We ran WC on the (010) surface of alpha-HAlO₂ (slab thickness = 5.7 Å) and found that its electron affinity is 2.81 eV.
When chromium vanadate-III is calculated with PET-OMat-S (machine-learned potential), the volume is 12.3 Å³ per atom. In experiments on it, the volume is 11.38 Å³/atom (diffraction).
When Si substituting for P (Si_P) (site 3 of 3) in Ga₃BP₃Sb in Pmm2 (1 of 12 replaced) is calculated with r²SCAN, the density of states within about 0.4 eV of the Fermi level is 0.078 states/eV per atom.
When rhombohedral antimony selenide is calculated with PBE+D4, the volume is 26.2 Å³ per atom. Experimentally, Sb2Se3 (Pnma) has a volume of 26.92 Å³/atom (diffraction).
When Al₅InGa₂P₂As₆ in Pm is calculated with HSE06, the calculated band gap is 1.95 eV.
When the (0001) surface of α-zirconium (slab thickness = 15.5 Å) is calculated with PBE, the work function is 4.19 eV. In the lab, Zr (P63/mmc) shows a work function of 4.12 eV (thermionic emission).
When a neutral Ge-on-Si antisite defect (Ge_Si) (site 1 of 2) in GeSi₅N₈ in I-4 (28-atom supercell) is calculated with HSE06@PBE, the calculated widest gap near the Fermi level is 5.161 eV and the calculated gap between filled and empty levels is 5.161 eV.
When Ge₅Si₉ in C2 is calculated with PBEsol, the calculated widest gap near the Fermi level is 0.496 eV and the calculated gap between filled and empty levels is 0.496 eV.
When Al₁₂P₁₀SbAs in Amm2 is calculated with GFN1-xTB (tight binding), the bulk modulus is 58 GPa.
We ran PBE on CdZn₄S₄Se in R3m and found that its lowest optical phonon at the zone centre (negative if imaginary) is 30.50 cm⁻¹.
We ran HSEsol on a freestanding sheet of Ga₂SeS (remark: doubtful) and found that its electron affinity is 3.66 eV.
When the (11-20) surface of Ga₄PAs₃ in R3m (slab thickness = 6.0 Å) is calculated with PBE, the ionization potential is 5.10 eV.
We ran PET-MAD-S 1.6 (machine-learned potential) on the (010) surface of calcium orthostannate (Ca₂SnO₄) in Pbam (slab thickness = 9.7 Å) and found that its surface energy is 1.46 J/m².
We ran PBEsol on a neutral P vacancy (site 3 of 6) in GaAlP2 in Cm (36-atom cell) (remark: doubtful: the moment doesn't fit the electron count, so bands are partly filled on this k-mesh) and found that its net spin moment of the cell is 0.772 μB and its largest spin moment on one atom is 0.094 μB.
We ran PBEsol on a neutral vacancy on the Hf sublattice (V_Hf) (site 1 of 2) in Hf₂ZrCN₂ in Imm2 (30-atom supercell) and found that its density of states within about 0.4 eV of the Fermi level is 0.212 states/eV per atom.
When the (11-20) surface of InAlAsSb in R3m (slab thickness = 4.4 Å) is calculated with SCAN (remark: doubtful: it includes the strain energy of another functional's geometry), the surface energy is 0.50 J/m².
We ran PBE on the (100) surface of Na₂LiTe₃ in Cmcm (slab thickness = 14.1 Å) (remark: doubtful: it includes the strain energy of another functional's geometry) and found that its surface energy is 0.30 J/m².
When the (11-20) surface of InAlPSb in R3m (slab thickness = 6.4 Å) is calculated with HSE06@PBE, the calculated band gap is 0.99 eV.
We ran PBE on MgCd₂Zn₂CoO₆ in Cm and found that its density of states within about 0.4 eV of the Fermi level is 0.195 states/eV per atom, its spin polarisation near the Fermi level is -79.67 %, its largest spin moment on one atom is 2.461 μB and its energy of mixing from MgCd2Zn3O6 and MgCd2Co3O6 in the Cm structure is 1.373 meV/atom.
When HfTiN in Pmn2₁ is calculated with r²SCAN, the density of states within about 0.4 eV of the Fermi level is 0.451 states/eV per atom.
We ran r²SCAN on the (110) surface of ZrTi₂N₂O in I4mm (slab thickness = 8.7 Å) and found that its work function is 2.20 eV.
When the (100) surface of TaWGe2Si2 in C2/m (12.3 Å film) is calculated with r²SCAN, the work function is 4.37 eV.
When the (110) surface of RuCuAl₂ in P4/mmm (slab thickness = 8.6 Å) is calculated with PBE, the density of states within about 0.2 eV of the Fermi level is 0.391 states/eV per atom.
When a neutral vacancy on the Si sublattice (V_Si) (next to 2 Ge and 2 Si) in GeSi₂ in C2/m (Ge-rich limit, 36-atom supercell under -3% (001) biaxial strain ({311} of the parent cubic lattice)) is calculated with PBE+D3(BJ) (remark: doubtful: it includes the strain energy of another functional's geometry), the defect formation energy is 2.24 eV.